[DFT-PBEsol] ordered ScTa0.5Nb0.5O4 (Cm, #8): calculated bandgap energy = 3.3 eV
[DFT (r2SCAN)] ordered Hf0.5Ti0.5VO4 (Immm, #71): largest local spin magnetic moment μ_spin = 1.029 μ_B
[rev-vdW-DF2] WO2F2 (Cmcm, #63): mean atomic volume = 13 Å3/atom
[PBE+D3] ordered Mg0.5Zn0.5O (P4/mmm, #123), (110) surface, 4.2 Å thick: electron affinity χ = 3.4 eV
[DFT-PBEsol] HfZrTiN3 (P3m1, #156): a-axis lattice constant = 3.137 Å, cell parameter along the c axis = 7.639 Å
[DFT (r2SCAN)] Ge2N2O (Cmc21): calculated bandgap energy = 3.0 eV
[DFT (LDA)] ordered SnSi1.5Ge0.5C2 (Cm, #8), neutral C vacancy (site 2 of 4), 30-atom supercell: N(E) within ~0.4 eV of EF = 0.240 states/eV per atom
[DFT-PBE] YSc4Ga2N7 (Cm, #8): calculated bandgap energy = 0.6 eV
[DFT-PBE] Ta2O5, (010) slab, t ≈ 13 Å, outermost O atoms replaced with S: N(E) within ~0.2 eV of EF = 0.585 states/eV per atom
[DFT (r2SCAN)] rutile GeO2, neutral O vacancy, 48-atom simulation cell, O-rich chemical potentials: E_f = 5.1 eV
[DFT (LDA)] Ga2AlAs3 (Imm2), (100) surface, 6.0 Å film: ionization potential (IP) = 5.4 eV
[DFT-PBEsol] Pb6S5Se (P-3m1), neutral S vacancy (site 3 of 3), 36-atom cell, from the pure elements: E_f = 2.0 eV
[r2SCAN+rVV10] α-SnO (P4/nmm), sheet, 4 layers: cleavage energy Ecl = 0.5 J m⁻²
[DFT-PBEsol] ZrTiVN3 (P3m1, #156), (11-20) surface, 9.1 Å thick: N(E) within ~0.2 eV of EF = 0.505 states/eV per atom
[DFT (r2SCAN)] CsCl-type SrCd, substitutional Zr impurity at the Sr site, 6.25% Zr-doped: N(E) within ~0.4 eV of EF = 0.697 states/eV per atom
[WC] ordered BaSe0.25S1.75 (P1, #1): mean atomic volume = 29 Å3/atom
[DFT-PBE] TiGeSi (C2/c), (001) surface, 8.7 Å film: N(E) within ~0.2 eV of EF = 0.785 states/eV per atom
[DFT (r2SCAN)] VB2, (11-20) slab, ca. 8 Å thick: work function Φ = 5.2 eV
[DFT (r2SCAN)] LiHg3 (P6_3/mmc, #194), substitutional Ag impurity at the Li site, 1-in-6 doping, with +1.2% equibiaxial strain parallel to (0001) (remark: doubtful: it includes the strain energy of another functional's geometry): energy of substitution = 1.2 eV
[DFT-PBEsol] Y3BiSe4 (Pm-3m) (remark: doubtful: the cell and its end members may not have kept one structure): alloy formation enthalpy from the Fm-3m parent compounds BiSe and YSe = 85.28 meV/atom
[HSE06+D4] ordered Mg0.25Zn0.75O (Cm, #8), substitutional Cu impurity at the Mg site (site 2 of 2), 1 out of 4: calculated HOMO-LUMO gap = 2.637 eV, net magnetic moment of the simulation cell (spin only) = 1 μ_B, largest local spin magnetic moment μ_spin = 0.776 μ_B
[DFT-PBEsol] ordered Zn0.25Cd0.75S0.75Se0.25 (Cm, #8): mean atomic volume = 24 Å3/atom
[vdW-DF-cx] GeBi2Te4 (R-3m, #166): mean atomic volume = 33 Å3/atom [measured: volume 29.61 Å³/atom (diffraction)]
[DFT (r2SCAN)] ordered Sn0.1Ge0.9 (Cm, #8), neutral Ge vacancy (site 8 of 9), 30-atom supercell: average outward movement of the atoms coordinating the defect site = -0.252 Å, greatest distance moved by any host atom = 0.321 Å
[r2SCAN+D3(BJ)] ordered GaSe0.25S0.75 (P3m1, #156), substitutional Br impurity at the Se site, 1-in-4 doping, with -2.4% equibiaxial strain parallel to (0001): calculated largest energy gap near the Fermi level = 1.099 eV, calculated HOMO-LUMO gap = 0.035 eV
[DFT (LDA)] alpha-Fe2O3 (R-3c, #167), (0001) surface, 8.8 Å thick (remark: doubtful: the cells may be in different spin or electronic states, so their differences needn't come from the stated change): total magnetic moment per atom = 1.1 μ_B/atom
[DFT-PBEsol] Y3NiPd2Al3 (P-6, #174): formation energy = -0.8 eV per atom
[r2SCAN+SOC] Nb2WCN2 (Amm2, #38): N(E) within ~0.4 eV of EF = 0.148 states/eV per atom
[SevenNet-l3i5 (machine-learned potential)] RuIr6 (C2/m, #12), neutral Ir vacancy (next to 11 Ir and 1 Ru), 28-atom simulation cell, Ru-rich chemical potentials: E_f = 1.2 eV
[DFT-PBEsol] ordered Ge0.25Si0.75 (Pmn2_1, #31), (100) surface, 7.8-Å-thick slab passivated with hydrogen: film thickness t between the outermost non-hydrogen atom centers = 5.817 Å, minimum interatomic distance excluding H atoms = 2.340 Å
[DFT (r2SCAN)] SnGeSb2Te5 (Cm, #8), (010) surface, 12.4 Å thick (remark: doubtful: it includes the strain energy of another functional's geometry): surface energy γ = 0.1 J m⁻²
[r2SCAN+D3(BJ)] Sc4O3Se2S (C2, #5), (100) surface, 4.4 Å thick: ionization potential (IP) = 5.6 eV